monoclinic MgGeN₂ (P2₁/c) (+2% biaxial strain in the (010) plane) was studied in PBEsol, where its electron effective mass m* equals 0.24 m0.
tetragonal ordered Ba₀.₅Sr₀.₅TiO₃ (I4mm) (+3% uniaxial strain along [100]) was studied in GLLB-SC (remark: doubtful), where its directional harmonic mean hole mass ⟨1/m_h*⟩⁻¹ equals 1.294 m0.
rhombohedral GeSi₂N₄ (R3m) was studied in r²SCAN+rVV10, where its computed band-gap energy equals 3.1 eV.
Within LDA, tetragonal Hf₂PtZn (P4mm) is found to have an average DOS within approximately ±0.2 eV of the Fermi level of 0.596 states/eV per atom and a Fermi-surface average of v_F of 3.976 10⁵ m/s.
Within PBEsol, tetragonal BaPbZr₂O₆ (I4mm) (-0.8% biaxial strain in the (001) plane) (remark: doubtful) is found to have an electron effective mass m* of 0.43 m0.
Within r2SCAN, Zn3InAlO6 (R3m) is found to have a computed band-gap energy of 1.7 eV.
tetragonal LaCuOS (P4/nmm) (-1% biaxial strain in the (001) plane) was studied in PBEsol, where its energy difference ΔE with respect to the unstrained lattice equals 1.864 meV/atom and its avg. in-plane stress (+ = tension) equals -1.765 GPa.
NdZn2Ge2 (I4/mmm) (at 0.5 GPa) was studied in PBE, where its average DOS within approximately ±0.2 eV of the Fermi level equals 1.419 states/eV per atom, its degree of spin polarisation around E_F equals 70.18 % and its largest atomic spin magnetic moment equals 3.166 μB.
Within PBEsol, TiO2 (P42/nmc) (remark: doubtful: the cell is unstable against strain in DFT) is found to have an elastic stiffness constant C11 of 299.2 GPa, an elastic stiffness constant C12 of 330.9 GPa, an elastic stiffness constant C13 of 67.39 GPa, an elastic stiffness constant C33 of 193.6 GPa and an elastic stiffness constant C44 of -152.0 GPa.
Within PBE, tetragonal ordered In₀.₅Sc₀.₅N (P-4m2) (remark: without LO-TO splitting) is found to have an ω_max(Γ) of 568 cm^-1.
HfVO4 (Cmmm) (+2.25% uniaxial strain along [001]) was studied in PBEsol, where its cell length a equals 6.457 Å, its b equals 6.551 Å, its c-axis length equals 3.150 Å, its ρ equals 7.314 g/cm^3, its nearest-neighbor distance averaged over all atoms equals 1.952 Å and its smallest first-neighbour distance of vanadium equals 1.895 Å.
monoclinic ordered Sc₀.₈In₀.₂N (C2/m) (-2% uniaxial strain along [100]) was studied in PBE, where its V/N equals 12 Å3/atom.
InGaN2 (Cm) (+0.8% uniaxial strain along [100]) was studied in PBE0@PBE, where its computed band-gap energy equals 1.9 eV. As measured, In0.5Ga0.5N (alloy, wurtzite, P63mc) has a band gap of 1.75 eV (film, 295 K, optical absorption).
An atomically thin sheet of GeSb₂Te₄ was studied in HSE06, where its computed band-gap energy equals 0.6 eV.
Within PBEsol, Fe3Co3Ga2C (P4mm) (+0.5% biaxial strain in the (001) plane) is found to have an average DOS within approximately ±0.2 eV of the Fermi level of 0.706 states/eV per atom, a degree of spin polarisation around E_F of -59.66 % and a largest atomic spin magnetic moment of 2.469 μB.
HgMg3S4 (P3m1) was studied in SevenNet-0 (machine-learned potential), where its elastic stiffness constant C44 equals 17.35 GPa, its Poisson's ratio (Voigt–Reuss–Hill average) equals 0.339, its longitudinal wave velocity of the polycrystalline aggregate equals 4.656 km s⁻¹, its aggregate shear-wave velocity V_S equals 2.297 km s⁻¹ and its elastic-constant Debye temperature T_D equals 265.9 K.